MACE-MPA-0 (machine-learned potential) run on Mg4GeSiO8 in P3m1, no. 156 finished: volume = 11.1 Å³/atom
r2SCAN+rVV10 run on B13C2 in R-3m, no. 166, -0.75% biaxial strain in the (10-10) plane finished: density of states within about 0.4 eV of the Fermi level = 0.194 states/eV per atom
SevenNet-l3i5 (machine-learned potential) run on LaAuGe in P63mc finished: volume = 24.2 Å³/atom; vs lab value: volume = 23.45 Å³/atom (diffraction)
DFT (PBEsol) run on Hf3Co3Ge2Si in P-6 finished: volume = 14.4 Å³/atom
PET-MAD-S 1.6 (machine-learned potential) run on ThGa in Pnma, no. 62, -1.5% uniaxial strain along [001] finished: volume = 24.6 Å³/atom; vs lab value: unstrained ThGa (Pnma): volume = 25.58 Å³/atom (diffraction)
DFT (PBE) run on cubic SrZrO3 finished: energy of formation = -3.27 eV/atom; vs lab value: SrZrO3 (Pnma): formation enthalpy = -1767.3 kJ/mol, or -3.6634 eV/atom (298 K)
DFT (PBE) run on cubic Si3N4 (remark: doubtful: it includes the strain energy of another functional's geometry) finished: energy relative to the P31c structure = 144.6 meV/atom
DFT (PBE) run on Ga2Al3Sb2As3 in Cm, no. 8 finished: mean distance from the Sb site to its 4 nearest neighbours = 2.662 Å
DFT (PBE) run on Mn21Ge2C6 in Fm-3m, no. 225 finished: lattice constant a = 10.46 Å
SCAN run on Hf2ZrTiN4 in P2/m, no. 10, -1% biaxial strain in the (100) plane finished: theoretical band gap = 0.00 eV
DFT (PBEsol) run on Ga3P2As in Cc, no. 9, -1% biaxial strain in the (001) plane finished: lattice constant a = 6.678 Å, lattice constant b = 11.57 Å, lattice constant c = 6.765 Å, density = 4.656 g/cm³, mean distance to the nearest neighbour = 2.354 Å, shortest distance from Ga to its first shell of neighbours = 2.336 Å
DFT (PBE) run on HfWCN in R3m, no. 160, at 5 GPa finished: volume = 11.0 Å³/atom